DFT results

## CsGeI3 (R3m)
HSE06+D3 results
formation energy: -0.9 eV/atom

## Li2ZnSnSe4 (Pc)
HSE06 results
formation energy: -0.9 eV/atom

## hexagonal Rh3Th7 (P63mc)
optB88-vdW results
formation energy: -0.6 eV/atom
experimental value: formation enthalpy -757.3 kJ/mol (hexagonal, 298 K)

## cubic NaBrO3 (P213)
r²SCAN results
formation energy: -0.6 eV/atom
experimental value: formation enthalpy -334.1 kJ/mol (298.15 K, National Bureau of Standards evaluation of thermochemical measurements)

## LaPd2As2 (I4/mmm)
optB88-vdW results
formation energy: -0.9 eV/atom

## rhombohedral SbAs (R3m)
HSEsol results
formation energy: 0.0 eV/atom

## orthorhombic CdCs2Ge3Se8 (P212121)
BEEF-vdW results
formation energy: -0.7 eV/atom

## rhombohedral YbNaS2 (R-3m)
r2SCAN+D3 results
formation energy: -1.9 eV/atom

## cubic ZrN
revPBE+D3 results
formation energy: -1.9 eV/atom
experimental value: formation enthalpy -87 kcal/mol, or -1.89 eV/atom (298 K)

## bixbyite-type Tm2S3
HSE06+D3 results
formation energy: -2.4 eV/atom

## empressite (AgTe)
HSE06 results
formation energy: -0.1 eV/atom

## orthorhombic VInO4 (Cmcm)
HSE06 results
formation energy: -2.1 eV/atom